Calculated properties

When ScZrRuCu in Imm2 is calculated with N12, the mean atomic volume is 16.7 Å^3/atom.

When Nb4CN in I-4m2 is calculated with DFT-r2SCAN, the calculated density is 7.843 g/cm^3, the ⟨d$_{NN}$⟩ is 2.105 Å, the lattice parameter along the a axis is 4.399 Å, the unit-cell parameter c is 8.702 Å and the ⟨d⟩ from the Nb site to its 3 NNs is 2.169 Å.

We ran DFT-r2SCAN on YFe$_{2}$SiGe in I4mm (remark: doubtful: it relaxed to a cell whose proportions differ from the given one's by over 8%) and found that its density of states within about 0.4 eV of the Fermi energy is 0.401 states/eV per atom, its spin polarization near E$_{F}$ is -13.70 %, its highest Γ-point phonon frequency of the simulation cell is 387.6 cm^-1, its maximum site-projected spin moment is 2.713 μ_B and its mixing energy relative to YFe$_{2}$Ge$_{2}$ and YFe$_{2}$Si$_{2}$ in the I4/mmm structure is -45.79 meV atom⁻¹.

We ran vdW-DF3-opt1 on HSbS$_{2}$ in C2/m and found that its mean atomic volume is 20.3 Å^3/atom.

When Ga$_{2}$NAs in P3m1 (biaxially strained by +1% in the (0001) plane, cell otherwise fixed) is calculated with DFT-HSE06, the calculated energy band gap is 0.00 eV.

When ZrRu2Si in Fm-3m (-2% uniaxial strain along [001]) is calculated with DFT-r2SCAN, the calculated density is 9.136 g/cm^3, the ⟨d$_{NN}$⟩ is 2.668 Å, the shortest center-to-vertex distance in the Ru coordination polyhedron is 2.668 Å, the longest Ru–X distance (X = first-shell neighbor) is 2.668 Å and the average transverse strain is 0.506 %.

We ran r2SCAN+D3(BJ) on 1T-titanium diselenide ([11$\bar{2}$0] axis strained uniaxially by +3.6%) and found that its lattice parameter along the a axis is 3.548 Å, its unit-cell parameter c is 5.973 Å, its calculated density is 5.141 g/cm^3, its ⟨d$_{NN}$⟩ is 2.536 Å, its shortest center-to-vertex distance in the Ti coordination polyhedron is 2.536 Å and its longest Ti–X distance (X = first-shell neighbor) is 2.567 Å. Experimentally, unstrained TiSe2 (P-3m1) has a = 3.54 Å. Experimentally, unstrained TiSe2 (hexagonal, P-3m1) has a density of 5.26 g/cm³.

We ran DFT-PBEsol on SnGe5N8 in F-43m and found that its static relative permittivity is 16.7.